Simulation summary

PET-OMat-S (machine-learned potential) run on Cd2Mg2NiZn [F222, No. 22], +2% uniaxial deformation along [100] finished: volume = 19 Å³/atom
PBE+D3(BJ) run on B1 InN (remark: doubtful) finished: density of states within about 0.2 eV of the Fermi level = 0.015 states/eV per atom
PET-OMat-S (machine-learned potential) run on C3NSc5 [P63mc, No. 186] finished: elastic constant C44 = 59.28 GPa
MEAM (force field) run on Co3Fe [P-3m1, No. 164], P-3m1 configuration, 25% heteroatomic pairs finished: shear modulus (Hill average) = 79.05 GPa, Young's modulus (Hill average) = 209.7 GPa, highest zone-centre vibration of the computed cell = 294.9 cm⁻¹, energy relative to the P-6m2 order = -0.081 meV/atom
SevenNet-l3i5 (machine-learned potential) run on InN3Sc2 [C2/m, No. 12], C2/m configuration, 39% heteroatomic pairs finished: formation energy = -1.2 eV/atom
SevenNet-l3i5 (machine-learned potential) run on D023 ZrAl3 [I4/mmm], -2% biaxial strain in the (001) plane finished: volume = 17 Å³/atom; vs measured: unstrained ZrAl3 (I4/mmm): volume = 17.34 Å³/atom (diffraction)
GGA-PBEsol run on ordered Zr0.5Ti0.5O2 [I-4m2, No. 119], -0.8% biaxial strain parallel to (001) finished: energy relative to the unstrained cell = 1.442 meV/atom, mean in-plane stress, positive in tension = -2.230 GPa
SevenNet-l3i5 (machine-learned potential) run on Al4Cu3LiO8 [C2, No. 5], -1.5% biaxial strain parallel to (010) finished: volume = 12 Å³/atom